RuIr [P-6m2], -1% biaxial strain in the (10-10) plane; GGA-PBEsol; density of states within about 0.2 eV of the Fermi level: 0.832 states/eV per atom; mean Fermi velocity: 5.746 10⁵ m/s; energy relative to the unstrained cell: 6.955 meV/atom; mean in-plane stress, positive in tension: -8.166 GPa
ScLaBiAlO6 [R3]; SevenNet-l3i5 (machine-learned potential); shear modulus (Hill average): 44.89 GPa; Young's modulus (Hill average): 121.4 GPa; elastic constant C11: 227.9 GPa; elastic constant C12: 138.8 GPa; elastic constant C13: 92.80 GPa; elastic constant C33: 164.7 GPa
tetragonal strontium magnesium tungstate; LDA; lattice constant a: 5.497 Å; lattice constant c: 7.902 Å; density: 6.668 g/cm³; mean distance to the nearest neighbour: 2.054 Å [observed: a = 5.588, c = 7.945 Å (295 K, powder diffraction)]
FePt2Ni [P4/mmm], +2.4% [001] uniaxial strain, lateral dimensions fixed; MACE-MPA-0 (machine-learned potential); energy relative to the unstrained cell: 6.395 meV/atom; uniaxial stress, positive in tension: 6.293 GPa
Ti2VSnSe8 [P-3m1]; PBE+D3(BJ); density of states within about 0.4 eV of the Fermi level: 0.420 states/eV per atom; spin polarisation near the Fermi level: 33.30 %; largest spin moment on one atom: 1.231 μB
indium(I) iodide (InI) [Cmcm], pressure: 6 GPa; GGA-PBEsol; calculated smallest direct gap: 0.583 eV
orthorhombic barium bromide; HSE06@PBE; calculated smallest direct gap: 5.545 eV
Ta3NbS4Se4 [P3m1]; r²SCAN (remark: doubtful); density of states within about 0.4 eV of the Fermi level: 0.626 states/eV per atom
Sc2GaN3 [I4/mmm], uniaxial strain ε = -1.2% along [001]; GGA-PBEsol (remark: without LO-TO splitting); highest zone-center phonon frequency: 673 cm⁻¹
CaCdZn2O4 [Amm2], (010) biaxial strain, ε = +1.5%; PET-OMat-S+D3(BJ) (machine-learned potential); volume: 15.3 Å³ per atom
PtPdCo2Si4 [Pm]; GGA-PBE; density of states at the Fermi level: 0.229 states/eV per atom
Sn3Ge5C2 [Imm2], -1.5% biaxial strain in the (001) plane; MACE-MPA-0 (machine-learned potential); volume: 21.1 Å³ per atom
antimony triselenide (Sb2Se3) [Pnma], uniaxial strain ε = +1.5% along [010]; MACE-MPA-0+D3(BJ) (machine-learned potential); volume: 27.5 Å³ per atom [observed: unstrained Sb2Se3 (Pnma): volume = 26.92 Å³/atom (diffraction)]
HfZrN2 [P4/mmm], +3% biaxial strain in the (001) plane, other dimensions held; GGA-PBE (remark: without LO-TO splitting); highest zone-center phonon frequency: 482 cm⁻¹
K2Cu2SeTe [P4mm]; r²SCAN; mean electron effective mass: 0.17 electron masses
InGaO3 [R-3c]; GGA-PBE; lattice constant a: 5.390 Å; lattice constant c: 13.41 Å; density: 6.869 g/cm³; mean distance to the nearest neighbour: 2.025 Å
Sb4S3Se3 [Pm], uniaxial strain ε = -0.5% along [010]; PET-MAD-S 1.6+D3(BJ) (machine-learned potential); volume: 26.1 Å³ per atom
inverse spinel Cd2SnO4 [Imma]; GGA-PBE; density: 6.591 g/cm³; mean distance to the nearest neighbour: 2.146 Å; lattice constant a: 6.529 Å; lattice constant b: 6.571 Å; lattice constant c: 9.573 Å; shortest distance from Sn to another atom: 2.064 Å
Ru3Ir [P-3m1], (11-20) biaxial strain, ε = -2%; SCAN; density of states within about 0.2 eV of the Fermi level: 0.732 states/eV per atom
Li2Fe2B2O7 [P-31c]; PBE+U; volume: 11.6 Å³ per atom
Nb3Mn8Al [P3m1], biaxially strained by -3% in the (0001) plane, cell otherwise fixed; GGA-PBE; density of states within about 0.4 eV of the Fermi level: 1.179 states/eV per atom; mean in-plane stress, positive in tension: -18.22 GPa
LaYAl2O6 [Imm2]; GGA-PBE; mean electron effective mass: 0.83 electron masses
rock salt lanthanum arsenide [Fm-3m], uniaxial strain ε = +1% along [111]; revPBE+D3(BJ); energy relative to the unstrained cell: 0.710 meV/atom; uniaxial stress, positive in tension: 0.801 GPa
Mg6S2SeTe3 [Cm]; LDA; mean electron effective mass: 0.20 electron masses
rhombohedral lanthanum orthoferrite [R-3c], (0001) biaxial strain, ε = -4.5%; GGA-PBE (remark: doubtful); calculated smallest direct gap: 0.343 eV
PZO (PbZrO3) [P4mm]; rVV10; mean distance to the nearest neighbour: 2.169 Å; lattice constant a: 4.183 Å; mean distance from the Zr site to its first shell of neighbours: 2.003 Å
MgGeSe2 [P3m1]; HSE06@PBE; calculated band gap: 0.56 eV
Pb5SSe4 [Immm], uniaxial strain ε = +3.6% along [001]; GFN1-xTB (tight binding); energy relative to the unstrained cell: 6.503 meV/atom; uniaxial stress, positive in tension: 2.387 GPa
cinnabar (mercuric sulfide) [P3221]; revPBE+D3(BJ); mean electron effective mass: 0.64 electron masses [observed: HgS (zinc blende, F-43m): electron mass = 0.05 m_e]
TlIn2P3 [I-4m2]; PET-OMat-S (machine-learned potential) (remark: without LO-TO splitting); highest zone-center phonon frequency: 302 cm⁻¹
PbCdSSe [R3m]; rev-vdW-DF2; lowest optical phonon at the zone centre (negative if imaginary): 59.75 cm⁻¹
wurtzite SiGe [P63mc]; r²SCAN; volume: 21.3 Å³ per atom